First-principles data

Measurements on CuGaSe2 (I-42d) find a volume of 21.76 Å³/atom (293 K, diffraction). At the HSE06 level, CuAu-type copper gallium selenide shows an atomic volume of 22.1 Å3/atom.
According to r2SCAN+rVV10, CaSi2Zn2 [I4/mmm, tetragonal] has a total magnetic moment per atom of 0.00 μB/atom.
According to r2SCAN, φ-Al10Mn3 has a highest magnetic moment on any atom of 2.34 μ_B, a saturation magnetization of 0.00 T, a magnitude of the spin polarization at the Fermi level of 0.00 % and an energetic preference for ferromagnetism over the lowest-lying alternative ordering of -33 meV per magnetic atom.
At the r2SCAN+rVV10 level, CdMgSTe [P3m1, trigonal] shows a bulk modulus B of 47 GPa.
At the r2SCAN level, the (010) surface of Ca11Fe2N10 [Cm] shows an E_surf of 1.51 J m⁻².
At the r2SCAN+D4 level, the (001) surface of Br2Li4O [I4/mmm, tetragonal] shows an E_surf of 0.17 J m⁻².
At the r2SCAN+rVV10 level, the (001) surface of IrMgNi [Imma, orthorhombic] shows a workfunction of 4.21 eV.
According to r2SCAN, the (221) surface of Si2Ta3 [P4/mbm, tetragonal] has a workfunction of 4.33 eV.
According to r2SCAN, v_O^0 in Cd3IrO6 [R-3, rhombohedral] has a net moment change per monovacancy (ΔM_vac) of 2 μ_B.
At the r2SCAN level, HfRh6SiP3 [P-6] shows a heat of formation of -0.92 eV atom⁻¹.
At the RPBE level, the (10-11) surface of Ba3IrMn2O9 [R-3m, rhombohedral] shows an E_ads(H) from RPBE of -0.85 eV, a ΔE_ads(CH3) at the RPBE level of 0.52 eV and an E_ads(H) − E_ads(CH3) (RPBE) of -1.37 eV.
At the r2SCAN+rVV10 level, CsAgTeS3 [P213] shows a heat of formation of -0.49 eV atom⁻¹.
At the r2SCAN level, v_Mg^0 in In2Ir2Mg3 [R-3m, rhombohedral] shows a net moment change per monovacancy (ΔM_vac) of 0.00 μ_B.
According to HSE06, GeK2Se4 [P21/c, monoclinic] has a theoretical direct gap Eg^dir of 2.80 eV and a bandgap calculated with spin–orbit coupling (SOC) of 2.68 eV.
According to PBEsol, the (20-23) surface of AsC2Ti3 [P63/mmc, hexagonal] has an E_surf of 2.15 J m⁻².
According to r2SCAN+rVV10, the (10-2) surface of C6O2F4 [P21/c] has an E_surf of 0.14 J m⁻².
According to r2SCAN+rVV10, ordered HgTe0.5S0.5 [R3m, rhombohedral] has a bulk modulus B of 47 GPa.
At the r2SCAN level, CdGa4P4S [R3m] shows a crystallographic density Dx of 4.30 g/cm^3, an E_compound − E_competing phases of 21 meV/atom and a cohesive energy of 3.45 eV atom⁻¹.
At the r2SCAN+D4 level, Nb3Se2 [I4/mmm] shows a particle elongation (Gibbs–Wulff construction) of 1, a flatness of the Wulff polyhedron of 6.29, a surface area fraction of the dominant form on the equilibrium crystal shape of 74 %, a ⟨γ⟩_Wulff of 0.44 J m⁻², a formation energy at a particle size of 5 nm of -0.613 eV atom⁻¹ and a Wulff shape sphericity Ψ of 0.57.
At the r2SCAN level, Cu3Pd4Si [I4/mmm, tetragonal] shows a crystallographic density Dx of 10.17 g/cm^3, an E_compound − E_competing phases of 31 meV/atom, a cohesive energy of 4.42 eV atom⁻¹ and a total density of states (TDOS) at EF of 0.30 per eV per atom.
At the r2SCAN level, Fe4Si2Tm [P42/mnm, tetragonal] (no spin) shows a heat of formation of -0.12 eV atom⁻¹.
According to r2SCAN, Ag2AsCuO4 [P1, triclinic] has a heat of formation of -0.77 eV atom⁻¹.
At the r2SCAN level, the (010) surface of GeNi16P5 [P-1, triclinic] (no spin) shows an E_surf of 1.84 J m⁻².
According to r2SCAN, the (001) surface of Hf3MoZn2 [Cmmm, orthorhombic] has an E_surf of 1.80 J m⁻².
At the r2SCAN+U level, Ba15SrCu8O24 [C2] shows a total magnetic moment per atom of 0.00 μB/atom.
At the r2SCAN level, the (211) surface of Ag2CdPm [Fm-3m, cubic] shows a workfunction of 3.41 eV.
At the r2SCAN level, LiNi6Ga6 [P6/mmm] shows a heat of formation of -0.39 eV atom⁻¹.
At the r2SCAN level, OOsZr3 [Cmcm, orthorhombic] shows a crystallographic density Dx of 9.42 g/cm^3, an E_compound − E_competing phases of 19 meV/atom, a cohesive energy of 7.03 eV atom⁻¹ and a total density of states (TDOS) at EF of 0.46 per eV per atom.
According to r2SCAN, against HSE06's band edges, Ta on Mo's site in YMoN3 [C2/c] has a donor depth below Ec of 2.01 eV, an acceptor level position above Ev of 0.97 eV and an ionisation energy of the defect's deepest level with respect to the closer band edge of 0.97 eV.
At the r2SCAN level, ZnGaON [Pca21] shows a total magnetic moment per atom of 0.00 μB/atom.
According to DD-RSH-CAM with spin-orbit coupling, Rb2InGe4As7 [Cm] has a theoretical band-gap energy of 1.00 eV.
At the HSE06 level, MgO4SnZn [Imma, orthorhombic] shows a heat of formation of -1.98 eV atom⁻¹.